Simulation summary

r2SCAN meta-GGA gives BaWO4 (barium tungstate) (Cmcm) a mean atomic volume of 14.2 Å³ per atom. r2SCAN meta-GGA gives IrRu2NbO8 (Imm2) (at 5 GPa) a mean atomic volume of 10.7 Å³ per atom. DFT (PBE) gives BaPd2P2 (P4/mmm) (on the lattice of BaPd2As2) a density of states within about 0.2 eV of the Fermi energy of 0.270 states/eV per atom. DFT (PBEsol) gives ZrMgCl3 (Cmcm) (remark: doubtful: a missing or small moment may come from starting with too little spin, or none) a mean atomic volume of 19.8 Å³ per atom. SevenNet-0 (machine-learned potential) predicts that MnNiSrAs2 (I-4m2) has a mean atomic volume of 19.2 Å³ per atom. r2SCAN meta-GGA predicts that Ti2Mn2O7 (C2/m) has a magnetic moment per atom of 0.00 μ_B/atom. PET-MAD-S 1.6 (machine-learned potential) gives ordered Ge0.5Si2.5N4 (Pm) a ΔHf of -1.11 eV atom⁻¹. PET-OMat-S (machine-learned potential) predicts that NiAs-type scandium monotelluride (+3% biaxial strain in the (0001) plane) (remark: without LO-TO splitting) has a maximum zone-center phonon frequency (no LO-TO splitting) of 221 cm⁻¹. SevenNet-l3i5 (machine-learned potential) gives low cristobalite (silicon dioxide) (+1% uniaxial strain along [001]) a mean atomic volume of 15.6 Å³ per atom. Measurements on unstrained SiO2 (P41212) find a volume of 14.27 Å³/atom (296 K, diffraction). DFT (PBE) gives ordered ZnSe0.5Te0.5 (R3m) a mean atomic volume of 26.5 Å³ per atom. DFT (PBEsol) predicts that ordered Hf0.25Zr0.5Ti0.25O2 (Cmm2) has a directional harmonic mean hole mass ⟨1/mh*⟩⁻¹ of 2.080 m₀. r2SCAN meta-GGA predicts that ordered Sc0.5Al0.5N (P4/mmm) has a lattice parameter a of 3.045 angstrom, a c-axis length of 4.319 angstrom, a ρ_calc of 4.146 g/cm^3, a mean nearest-neighbour (NN) spacing of 2.153 angstrom, a shortest center-to-vertex distance in the Sc coordination polyhedron of 2.153 angstrom and a longest Sc bond length in the first coordination shell of 2.159 angstrom. DFT (PBE) predicts that Ga2AlN3 (P-3m1) (on the lattice of AlSc2N3) has a θD from the mean sound velocity of 536.0 K. PBE+D3(BJ) gives As2Se3 (arsenic(III) selenide) (C2/m) a K0 of 34 GPa. In experiments on As2Se3 (amorphous), the bulk modulus is 14.37 GPa (298 K, adiabatic). rigid-ion Morse (force field) predicts that GeSi2O6 (C222) (+1.6% uniaxial strain along [100]) has a mean atomic volume of 15.0 Å³ per atom. r2SCAN+rVV10 gives graphite (carbon) (P63/mmc) (+0.5% biaxial strain in the (0001) plane) a strain energy of 1.631 meV atom⁻¹ and a mean in-plane stress σ∥ (positive = tensile) of 6.289 GPa.